Simulation summary

HgSiN2 [P3m1], at 2.5 GPa by PBE -> atomic volume 12.4 Å³/atom
Sc2Ge2Se2S3 [P3m1] by rev-vdW-DF2 -> atomic volume 21.7 Å³/atom
MgZnTe2 [P3m1], +2.4% biaxial strain in the (0001) plane by CHGNet 0.3.0 (machine-learned potential) -> atomic volume 32.5 Å³/atom
corundum-type Ti2O3 [R-3c] by PET-OMat-S (machine-learned potential) -> atomic volume 10.6 Å³/atom; vs expt.: volume = 10.44 Å³/atom (diffraction)